With HSE, we obtain for Sb3AsSe3 (R3m) (+1.2% [1-100] uniaxial strain) a calculated energy band gap of 1.3 eV.
With HSE, we obtain for Sc2YAlO6 (P-6m2) a calculated energy band gap of 5.1 eV.
When unstrained Ta2O5 (phase not stated) is measured, the band gap is 3.9 eV. Calculations on ditantalum pentoxide (Ta2O5) (Cmmm) (-2% isotropic strain within the (100) plane) with GGA-PBEsol yield a calculated energy band gap of 2.1 eV.
As measured, unstrained ReSSe (alloy, P-1) has an optical gap of 1.39 eV (exciton peak in optical absorption). With r²SCAN, we obtain for ReSSe (P-3m1) (keeping the NbSSe lattice) a calculated energy band gap of 0.0 eV.
Calculations on Ba2CaTi3O9 (P4/mmm) with GGA-PBE yield a calculated energy band gap of 1.8 eV.
Experiment gives Ba0.5Sr0.5TiO3 (alloy, Pm-3m) an optical gap of 3.05 eV (film, spin-coated at 5500 rpm on Si, annealed at 850 C, Tauc plot from reflectance). Calculations on BST 50/50 (BaSrTi2O6) (Imm2) (-0.75% isotropic strain within the (001) plane) with GGA-PBEsol yield a calculated energy band gap of 2.0 eV.
With HSE06@PBE, we obtain for ZrWO5 (I4mm) a calculated energy band gap of 3.2 eV.
With HSE06@PBE, we obtain for Cd2InGa3O8 (R-3m) (+2.4% biaxial strain in the (0001) plane) a calculated energy band gap of 2.7 eV.
As measured, GaAs (F-43m) has a band gap of 1.4 eV (300 K). Calculations on zinc-blende GaAs (F-43m) with HSE yield a calculated energy band gap of 0.7 eV.
With PBE0@PBE, we obtain for SnC (P3m1) (at 4.5 GPa) a calculated energy band gap of 2.2 eV.
Measurements on unstrained CuCl (zincblende, F-43m) find a band gap of 3.43 eV (4.2 K, direct). With GW (G0W0@LDA), we obtain for beta-copper monochloride (+1% isotropic strain within the (0001) plane) a calculated energy band gap of 1.5 eV.
Calculations on rhombohedral potassium metaniobate with GW (G0W0@PBEsol) yield a calculated energy band gap of 4.1 eV.